DFT results

MoSi8W3 in No. 21 by r²SCAN -> formation energy -0.23 eV per atom
EuO8P2Zr in No. 12 by r²SCAN (remark: the magnetic order is undecided) -> largest atomic moment 6.78 μB, magnetisation 0.49 T, lead of parallel spins over the best other order 0.0 meV per magnetic atom
B3Ir5Sc2 in No. 127 by r²SCAN -> density 14.46 g/cm³, cohesive energy 6.95 eV/atom, states at Fermi level 0.123 per eV per atom
Mg3Y2Zn3 in No. 160 by r²SCAN -> net magnetic moment 0.00 μB per atom
CoCsO2 in No. 43 by HSE -> band gap by HSE06 3.07 eV
Li2MgNi3O6 in No. 12 by r²SCAN -> formation energy -1.72 eV per atom
GePtY in No. 44 by r²SCAN -> net magnetic moment 0.00 μB per atom
B4Ca5N6Ni2 in No. 5 by GGA-PBE -> formation energy -0.98 eV per atom
EuAlTeO6 in P312 by the Hubbard-I limit (on PBEsol, with multiplets scaled to measurement) -> f ion's valence in the Hubbard-I limit 3, energy to bring an electron from the filled bands into the f shell, in the Hubbard-I limit 3.3 eV
CLu2Se in No. 166 by HSE -> calculated band gap 0.13 eV
Ge2Hf3SiTa3 in No. 129 by GGA-PBE -> density 12.60 g/cm³, cohesive energy 6.76 eV/atom, states at Fermi level 0.38 per eV per atom
CuS2Y in No. 62 by r2SCAN+D4 -> net magnetic moment 0.00 μB per atom